When ordered W0.5Mo0.5SSe (space group Cm) is calculated with PBE+D3(BJ), the formation energy is -0.81 eV per atom.

We ran PBEsol+D3(BJ) on stishovite (silica) (space group P4_2/mnm) and found that its theoretical widest gap near the Fermi level is 5.658 eV and its theoretical gap between filled and empty levels is 5.658 eV. Experiment gives SiO2 (P42/mnm) an optical gap of 8.75 eV (single crystal, 290 K, optical absorption threshold).

When ordered Hf0.4Zr0.4Ti0.2N (space group R-3m) is calculated with PET-MAD-S 1.6 (machine-learned potential), the bulk modulus is 218 GPa.

We ran PBE+D3(BJ) on an isolated sheet of ordered GaTe0.5Se0.5 (space group R3m) (1L) and found that its mean distance to the nearest neighbour is 2.514 Å, its height between the outermost atoms is 4.909 Å and its lattice constant a is 3.929 Å.

We ran DFT (PBEsol) on neutral C at an interstitial site (C_i) in Ni2CuInSb (space group P3m1) (30-site supercell, all Δμ = 0 relative to the elemental phases) (remark: doubtful) and found that its formation energy is 2.86 eV.

We ran PBE+D3(BJ) on a sheet of Sn2TeSSe2 (space group P2/m) (2 layers) and found that its cleavage energy is 0.36 J/m².

When ordered InP0.75Sb0.25 (space group P-43m) is calculated with DFT-LDA, the formation energy is -0.15 eV per atom.

We ran WC on LaYAl2O6 (space group R32) (remark: doubtful) and found that its hole mass (harmonic mean over directions) is 0.972 m_e.

When the CrTiHfN3(010) surface (space group Imm2) (slab thickness = 4.3 Å) is calculated with DFT (r2SCAN), the surface energy is 1.30 J/m².

When Pb on the In site (Pb_In) (next to 4 Sb) in In2Ga4AsSb5 (space group Pm) (on 1 of 4 sublattice sites) is calculated with DFT (r2SCAN), the density of states within about 0.4 eV of the Fermi level is 0.127 states/eV per atom.

When Mg2CdC3N6 (space group C2/m) is calculated with DFT-LDA (remark: doubtful: it includes the strain energy of another functional's geometry), the energy of mixing from MgCN2 and CdCN2 in the R-3m structure is 2.842 meV/atom.

When a neutral Zr-on-Ir antisite defect (Zr_Ir) in Zr2Ir (space group I4/mcm) (24-atom host supercell) is calculated with SCAN, the density of states within about 0.4 eV of the Fermi level is 1.045 states/eV per atom.

We ran DFT (r2SCAN) on a neutral Na vacancy (V_Na) (10-fold site) in Na4HgP2 (space group R-3m) (28-atom host supercell) and found that its mean outward shift of the defect site's first shell of neighbours is -0.101 Å and its largest shift of a host atom is 0.371 Å.

When the Li4AgCl5(100) surface (space group I4/mmm) (slab thickness = 7.5 Å) is calculated with hybrid DFT (HSE06), the theoretical smallest direct gap is 4.612 eV.

We ran DFT-LDA on a neutral Sb vacancy (V_Sb) (site 2 of 4) in a sheet of ordered GeSb2Se1.5Te2.5 (28-site supercell, all Δμ = 0 relative to the elemental phases) (remark: doubtful: it includes the strain energy of another functional's geometry) and found that its formation energy is 1.02 eV.

When the 4H-germanium(0001) surface (13.4-Å-thick slab passivated with hydrogen) is calculated with LAK, the electron affinity is 3.83 eV.